Simulation summary

SrMgAgSn2 (I-4m2) by WC → computed energy gap 0.0 eV
tetragonal ScTaO4 (I-4m2), -1.5% uniaxial deformation along [001] by LDA → computed energy gap 2.6 eV
monoclinic YBS3 (C2/m) by HSE06 → computed energy gap 2.4 eV
monoclinic Tl4SiGe3P4 (Cm) by HSE06 → computed energy gap 0.0 eV
tetragonal BeCdSe2 (P-4m2) by GW (G0W0 from r2SCAN) → computed energy gap 2.8 eV
cubic ScLaZnIn (F-43m) by r2SCAN+SOC → computed energy gap 0.0 eV
tetragonal Hf2Au3Ag (P4mm) by HSE06 → computed energy gap 0.0 eV
rhombohedral In3Ga2Sb5 (R3m) by MVS → computed energy gap 0.9 eV
rhombohedral BaGeN (R-3m) by HSE06 → computed energy gap 0.0 eV
beta-MoB (Cmcm) by r2SCAN-L → computed energy gap 0.0 eV; vs expt.: band gap 0 eV (β, metallic, no gap)
rock-salt InAs (Fm-3m) by LAK → computed energy gap 0.0 eV; vs expt.: InAs (zincblende, F-43m): band gap 0.35 eV (300 K)
monoclinic Ag2Al2TeSe3 (Pm) by PBEsol → computed energy gap 0.0 eV
rhombohedral ScNaSe2 (R3m), keeping the ScAgSe2 lattice by HISS → computed energy gap 3.0 eV
orthorhombic HfTiTa6Si4 (Amm2) by LDA → computed energy gap 0.0 eV
hexagonal Ca2Cu2PAs (P-6m2) by HSE06 → computed energy gap 0.6 eV
tetragonal Au5Li (P4/mmm) by PBEsol → computed energy gap 0.0 eV
SrLiSb (P-6m2) by evGW0@r2SCAN → computed energy gap 1.2 eV
orthorhombic TaCoIrAl (Pmmm) by PBEsol+DMFT → computed energy gap 0.0 eV
tetragonal MgZnCuInS4 (I-4), shear strain of +6.75% between the [001] and [110] directions by revPBE0 → computed energy gap 2.9 eV
2H-WSe2 (P63/mmc), at 0.5 GPa by DD-RSH-CAM → computed energy gap 1.4 eV; vs expt.: WSe2 (2H, P63/mmc) at ambient pressure: band gap 1.2 eV (bulk, indirect)
Hf2MoCu (Fm-3m), on the lattice of Hf2MoPd by sX-LDA → computed energy gap 0.0 eV
ZnSnP2 (P-4m2), +0.8% biaxial strain in the (001) plane by LDA (VWN) → computed energy gap 0.4 eV; vs expt.: unstrained ZnSnP2 (I-42d): band gap 1.69 eV (295 K, band-to-band photoluminescence)
monoclinic IrN2 (P21/c), (010) biaxial strain, ε = -1.2% by optB88-vdW → computed energy gap 0.6 eV
orthorhombic CsRbLi2Br3Cl (Amm2) by HSE06 → computed energy gap 5.6 eV
orthorhombic AsNO (I212121) by HSE06 → computed energy gap 3.9 eV
MnAlSn (Pnma), -0.8% biaxial strain in the (001) plane by PBEsol+DMFT → computed energy gap 0.0 eV
tetragonal LaAgF4 (P4/mmm) by r2SCAN → computed energy gap 3.3 eV
PdInSb (Fmmm) by HSE06 → computed energy gap 0.0 eV
monoclinic MgV2S6 (C2/m) by SOGGA11-X → computed energy gap 3.2 eV
tetragonal YCo2BSi (I4mm), keeping the ScCo2BSi lattice by HSE06 → computed energy gap 0.0 eV
Co3GaAl2 (P4/mmm) by PBEsol+DMFT → computed energy gap 0.0 eV
orthorhombic Al2B3As3Sb2 (Imm2) by MS1 → computed energy gap 0.0 eV